DFT results

When Au4 Ni1 Y1 (space group F-43m, cubic) (constrained to the YPdAu4 lattice) is calculated with r²SCAN-L, the density of states within about 0.2 eV of the Fermi level is 0.719 states/eV per atom.

When B2 Nb4 Se1 Ti1 (space group P-6m2, hexagonal) is calculated with LAK, the density of states within about 0.2 eV of the Fermi level is 0.682 states/eV per atom.

We ran PBEsol on Hf2 Mn3 Ru1 (space group R-3m, rhombohedral) and found that its density of states within about 0.2 eV of the Fermi level is 1.212 states/eV per atom, its spin polarisation near the Fermi level is 11.17 %, its largest spin moment on one atom is 0.840 μB, its magnetocrystalline anisotropy (positive for an easy axis) is -0.110 meV/atom, its magnetocrystalline anisotropy per volume (positive for an easy axis) is -1.248 MJ/m³ and its orbital moment of the most magnetic element is 0.010 μB.

We ran r²SCAN-L on Au1 Nb1 (space group P4/mmm, tetragonal) and found that its density of states within about 0.2 eV of the Fermi level is 0.853 states/eV per atom and its mean Fermi velocity is 5.226 10⁵ m/s.

When B2 Ni2 Y1 (space group Fddd, orthorhombic) (uniaxial [001] strain of +1%) is calculated with r²SCAN+SOC, the density of states within about 0.2 eV of the Fermi level is 0.528 states/eV per atom.

We ran WC on LaMnGe (space group P4/nmm) and found that its density of states within about 0.2 eV of the Fermi level is 0.813 states/eV per atom, its spin polarisation near the Fermi level is -71.45 % and its largest spin moment on one atom is 1.936 μB. When it is measured, the ordered moment is 3.58 μB (for Mn, 2 K, neutron powder diffraction).

When Al1 Co3 Rh3 Ta1 (space group Amm2, orthorhombic) (sheared by +1.5% between the [001] and [010] axes) is calculated with HSE06, the density of states within about 0.2 eV of the Fermi level is 0.482 states/eV per atom, the energy relative to the unstrained cell is 1.122 meV/atom and the shear stress is 1.870 GPa.

When Mg2 P2 Pd5 (space group P4/mmm, tetragonal) is calculated with MS-B86bl, the density of states within about 0.2 eV of the Fermi level is 0.224 states/eV per atom.

We ran LDA on L10 FePt (space group P4/mmm, tetragonal) and found that its density of states within about 0.2 eV of the Fermi level is 0.723 states/eV per atom, its mean Fermi velocity is 4.543 10⁵ m/s, its spin polarisation near the Fermi level is -15.74 %, its largest spin moment on one atom is 2.663 μB, its magnetocrystalline anisotropy (positive for an easy axis) is 1.719 meV/atom and its magnetocrystalline anisotropy per volume (positive for an easy axis) is 21.21 MJ/m³. Experimentally, FePt (P4/mmm) has an ordered moment of 2.8 μB (for Fe, by neutron diffraction, on a bulk sample). Experimentally, FePt (face-centered tetragonal, P4/mmm) has a magnetic anisotropy constant of 7 MJ/m³.

When Ni3 Pd1 S4 (space group P-43m, cubic) is calculated with PBEsol, the density of states within about 0.2 eV of the Fermi level is 0.913 states/eV per atom.

When cubic TiAl3 (biaxially strained by +1.5% in the (001) plane, cell otherwise fixed) is calculated with rSCAN, the density of states within about 0.2 eV of the Fermi level is 0.567 states/eV per atom, the mean Fermi velocity is 5.307 10⁵ m/s, the energy relative to the unstrained cell is 5.417 meV/atom and the mean in-plane stress, positive in tension is 3.883 GPa.

We ran r2SCAN on Al2 C3 Zr5 (space group R-3m, rhombohedral) (constrained to the Ti5Al2C3 lattice) and found that its density of states within about 0.2 eV of the Fermi level is 0.432 states/eV per atom.